{"compound": "Ga5AlP3As3", "space_group": "P1", "system": "Sn_As center (next to 4 Ga), 1 out of 9", "method": "DFT (PBEsol)", "remark": "doubtful", "net spin moment of the cell [μB]": 0.120, "largest spin moment on one atom [μB]": 0.009}
{"compound": "LuF3 (lutetium trifluoride)", "space_group": "P-3c1", "method": "DFT (PBEsol)", "volume [Å³ per atom]": 11}
{"compound": "4H-silicon carbide", "space_group": "P63mc", "system": "Ga_Si center (site 1 of 2), 1 out of 16", "method": "revPBE+D3(BJ)", "remark": "doubtful: it includes the strain energy of another functional's geometry", "substitution energy [eV]": 2.7}
{"compound": "CrB-type CaSi", "space_group": "Cmcm", "method": "DFT (PBE)", "energy of formation [eV per atom]": -0.5, "lab value": "formation enthalpy = -99.2 kJ/mol (give or take 0.023, at 298 K, from vapour pressures by Knudsen effusion)"}
{"compound": "RuGa3", "space_group": "P42/mnm", "system": "V_Ga^{×} center (3-fold site), supercell of 32 atoms, under ruthenium-rich conditions", "method": "AM05", "remark": "doubtful: it includes the strain energy of another functional's geometry", "defect formation energy [eV]": 2.4}
{"compound": "Al2BP3", "space_group": "Pm", "method": "PW91", "calculated band gap [eV]": 0.9}
{"compound": "MgTiO3 (magnesium metatitanate)", "space_group": "C2/m", "method": "DFT (PBE)", "remark": "without LO-TO splitting", "top optical phonon [cm⁻¹]": 820, "lab value": "MgTiO3 (R-3): highest zone-centre phonon = 714 cm⁻¹ (powder, 293 K, Raman spectroscopy)"}
{"compound": "ordered Mg2Si0.25Ge0.75", "space_group": "Pm-3m", "method": "DFT (PBE)", "bulk modulus [GPa]": 52}
{"compound": "ordered RbCl0.5I0.5", "space_group": "P4/mmm", "system": "(1 1 0) surface, slab thickness = 5.8 Å", "method": "r2SCAN meta-GGA", "calculated band gap [eV]": 4.5}
{"compound": "ordered Cd0.5Mg0.5Cl2", "system": "freestanding sheet", "method": "HSE06 hybrid DFT", "ionization potential [eV]": 8.9}
{"compound": "L10 PdNi", "space_group": "P4/mmm", "system": "(110) surface, 9.4 Å film", "method": "DFT (PBEsol)", "mean distance to the nearest neighbour [Å]": 2.539, "distance between the film's outermost nuclei [Å]": 7.612, "shortest distance between two atoms [Å]": 2.486}
{"compound": "CaAl2Si2", "space_group": "P-3m1", "method": "DFT (PBEsol)", "density of states within about 0.4 eV of the Fermi level [states/eV per atom]": 0.155}
{"compound": "PbSnSe2", "space_group": "R-3m", "system": "Li_i^{×} center, 28-site supercell, all Δμ = 0 relative to the elemental phases", "method": "r2SCAN+rVV10", "remark": "doubtful: it includes the strain energy of another functional's geometry", "defect formation energy [eV]": -0.3}
{"compound": "CoGa3", "space_group": "P42/mnm", "system": "(1 0 0) surface, slab thickness = 6.3 Å", "method": "PET-OMat-S (machine-learned potential)", "surface energy [J/m²]": 1.4}
{"compound": "Hf2ZrS2Se4", "space_group": "Cm", "system": "freestanding sheet, 1 monolayer", "method": "optB88-vdW", "calculated band gap [eV]": 0.8}
{"compound": "Pb6SeTe5", "space_group": "P-1", "method": "SCAN", "calculated widest gap near the Fermi level [eV]": 0.919, "calculated gap between filled and empty levels [eV]": 0.919}
{"compound": "WMoS4", "space_group": "Pmma", "system": "sheet, 1 layer", "method": "HSE06@PBE", "calculated band gap [eV]": 2.4, "lab value": "WMoS4 (alloy, P63/mmc): band gap = 2.2 eV (1 layer, 300 K, scanning tunnelling spectroscopy)"}
{"compound": "cubic SrF2", "space_group": "Fm-3m", "system": "(111) surface, 6.6 Å film", "method": "HSE06@PBE", "calculated smallest direct gap [eV]": 8.382}
{"compound": "sphalerite (zinc sulphide)", "system": "N_S center, 12.5% N-doped", "method": "DFT (PBE)", "lattice constant a [Å]": 5.331, "mean distance from the doped site to its 4 nearest neighbours [Å]": 1.995, "change in volume per atom [%]": -6.304}
{"compound": "YRe2SiC", "space_group": "Cmcm", "method": "DFT (PBEsol)", "energy of formation [eV per atom]": -0.5}
{"compound": "CoCu", "space_group": "C2/m", "method": "PET-OMat-S (machine-learned potential)", "energy of formation [eV per atom]": 0.1}
{"compound": "Ge2SbAlSe5", "space_group": "P3m1", "system": "freestanding sheet, 1 monolayer", "method": "HSE06@PBE", "calculated band gap [eV]": 1.0}
{"compound": "ordered Sn0.5Ge0.5ScInSe4", "space_group": "C222", "method": "DFT (PBE)", "density of states within about 0.4 eV of the Fermi level [states/eV per atom]": 0.232}
{"compound": "Zr3NbC4", "space_group": "R-3m", "system": "(11-20) surface, slab thickness = 4.9 Å", "method": "r2SCAN meta-GGA", "work function [eV]": 3.5}